{"compound": "Eu3Pd4In4", "space_group": "No. 217", "method": "MACE-MPA-0 (machine-learned potential)", "remark": "without LO-TO splitting", "highest optical phonon frequency at Γ [cm⁻¹]": 222}
{"compound": "Al2AsSb", "space_group": "No. 160", "method": "LDA", "remark": "without LO-TO splitting", "highest optical phonon frequency at Γ [cm⁻¹]": 362}
{"compound": "Sr2ZnWO6", "space_group": "Fm-3m", "system": "at 2 GPa", "experiment": "Sr2ZnWO6 (P21/c) at ambient pressure: highest zone-centre phonon = 855 cm⁻¹ (powder, Raman)", "method": "PBE", "remark": "without LO-TO splitting", "highest optical phonon frequency at Γ [cm⁻¹]": 846}
{"compound": "Au2SO4", "space_group": "Fddd", "method": "PBE+D3(BJ)", "remark": "without LO-TO splitting", "highest optical phonon frequency at Γ [cm⁻¹]": 998}
{"compound": "MgZnO2", "space_group": "No. 160", "system": "+1.2% (0001) biaxial strain", "method": "PBEsol", "remark": "without LO-TO splitting", "highest optical phonon frequency at Γ [cm⁻¹]": 533}
{"compound": "delta-AuSn", "system": "ε_[11-20] = +1%, uniaxial", "method": "r2SCAN", "remark": "without LO-TO splitting", "highest optical phonon frequency at Γ [cm⁻¹]": 155}
{"compound": "S", "space_group": "No. 152", "system": "+2.4% (11-20) biaxial strain", "experiment": "unstrained S (Fddd): highest zone-centre phonon = 477 cm⁻¹ (the highest of the modes with A_g symmetry, below 20 K, by vibrational spectroscopy)", "method": "PET-OMat-S+D3(BJ) (machine-learned potential)", "remark": "without LO-TO splitting", "highest optical phonon frequency at Γ [cm⁻¹]": 450}
{"compound": "YLuCl6", "system": "nanosheet, +1.5% in-plane biaxial strain", "method": "r2SCAN", "remark": "without LO-TO splitting", "highest optical phonon frequency at Γ [cm⁻¹]": 289}
{"compound": "antiperovskite Y3InC", "system": "biaxially strained by +2.4% in the (110) plane, cell otherwise fixed", "method": "PET-OMat-S (machine-learned potential)", "remark": "without LO-TO splitting", "highest optical phonon frequency at Γ [cm⁻¹]": 307}
{"compound": "cubic Laves phase Be2Ta", "method": "PBE", "remark": "without LO-TO splitting", "highest optical phonon frequency at Γ [cm⁻¹]": 631}
{"compound": "K4PCl", "space_group": "No. 166", "method": "PET-OMAD-S (machine-learned potential)", "remark": "without LO-TO splitting", "highest optical phonon frequency at Γ [cm⁻¹]": 216}
{"compound": "GaAlP2", "space_group": "P-4m2", "system": "+1.5% uniaxial strain along [100]", "method": "PBE", "remark": "without LO-TO splitting", "highest optical phonon frequency at Γ [cm⁻¹]": 423}
{"compound": "LaTiPt2", "space_group": "No. 225", "method": "MACE-MPA-0 (machine-learned potential)", "remark": "not the ground state; without LO-TO splitting", "highest optical phonon frequency at Γ [cm⁻¹]": 127}
{"compound": "delafossite CuInO2", "space_group": "R-3m", "system": "+0.5% biaxial strain in the (10-10) plane", "experiment": "unstrained CuInO2 (3-layer polytype, R-3m): highest zone-centre phonon = 678 cm⁻¹ (powder, Raman)", "method": "PET-OMat-S (machine-learned potential)", "remark": "without LO-TO splitting", "highest optical phonon frequency at Γ [cm⁻¹]": 618}
{"compound": "zinc-blende ZnS", "system": "+2% (111) biaxial strain", "experiment": "unstrained ZnS (F-43m): highest zone-centre phonon = 277 cm⁻¹ (Raman scattering at room temperature)", "method": "Stillinger-Weber (force field)", "remark": "without LO-TO splitting", "highest optical phonon frequency at Γ [cm⁻¹]": 466}
{"compound": "Hf2ZrTiO8", "space_group": "No. 65", "method": "PBEsol", "remark": "without LO-TO splitting", "highest optical phonon frequency at Γ [cm⁻¹]": 792}